DFT results

At the MACE-MPA-0 (machine-learned potential) level, La<sub>6</sub>UO<sub>12</sub> (R-3, No. 148) shows an atomic volume of 16.8 Å^3/atom. In experiments on it, the volume is 16.62 Å³/atom (diffraction).

According to vdW-DF-cx, ordered Ge<sub>1.5</sub>Sn<sub>0.5</sub>C<sub>3</sub> (R3m, No. 160) has a DOS near E<sub>F</sub> (about ±0.2 eV) of 0.124 states/eV per atom.

According to PET-OMat-S (machine-learned potential), Si (C2/m, No. 12) has an atomic volume of 21.2 Å^3/atom. Experiment gives Si (Fd-3m) a volume of 20.02 Å³/atom (diffraction).

At the vdW-DF2 level, KAgH3 (I4/mmm) shows a bulk modulus B of 16 GPa.

At the DFT-PBEsol level, RbUO<sub>3</sub>Cl (P2<sub>1</sub>/m, No. 11) (uniaxial strain ε = +2% along [100]) shows a lowest optical-branch frequency at the BZ center (negative for an imaginary mode) of 37.46 cm^-1, an average electronic part of the relative permittivity of 3.611 and a long-wavelength index of refraction (isotropic average) of 1.900.

At the optB88-vdW level, Ca<sub>3</sub>FeNb<sub>2</sub>O<sub>9</sub> (P-3m1, No. 164) (at p = 12 GPa) shows a max. atomic spin moment m<sub>s</sub> of 0.000 Bohr magnetons.

At the DFT-HSE06 level, AgAlTiSe<sub>4</sub> (I-4, No. 82) shows an atomic volume of 26.7 Å^3/atom.

At the PET-OMAD-S (machine-learned potential) level, HfTa<sub>2</sub>N (P4/nmm, No. 129) shows a stiffness matrix element C44 of 78.51 GPa, a Poisson's ratio from the Hill-averaged bulk and shear moduli of 0.340, an isotropic aggregate V<sub>P</sub> of 4.374 km/s, a transverse sound velocity v<sub>t</sub> of the polycrystalline aggregate of 2.152 km/s and an elastic Debye temperature θ<sub>D</sub> of 293.3 K.

According to EAM (force field), Ti<sub>5</sub>CuNi<sub>2</sub> (P4<sub>2</sub>/mmc, No. 131) has a modulus of rigidity (Hill average) of 32.39 GPa, a polycrystalline Young's modulus (Hill) of 88.85 GPa, a highest Γ-point phonon frequency of the simulation cell of 355.2 cm^-1, an E − E(I4/mmm ordering) of -0.810 meV/atom, a Poisson's ratio from the Hill-averaged bulk and shear moduli of 0.372 and an isotropic aggregate V<sub>P</sub> of 5.275 km/s.

At the mBEEF level, AuSi4Sb2 (C2/m) (remark: doubtful: it includes the strain energy of another functional's geometry) shows a ΔH<sub>f</sub> of 0.33 eV per atom.

At the DFT (LDA) level, zinc-blende BP (F-43m, No. 216) shows a ΔH<sub>f</sub> of -0.45 eV per atom. In experiments on BP (F-43m), the formation enthalpy is -27.6 kcal/mol (cubic, 298 K).

According to MACE-MPA-0 (machine-learned potential), MgTiCdGa (Pmmm, No. 47) ((010)-plane biaxial strain: -1.5%) has a strain-induced change in total energy of 3.609 meV/atom and a mean in-plane stress (negative in compression) of -2.239 GPa.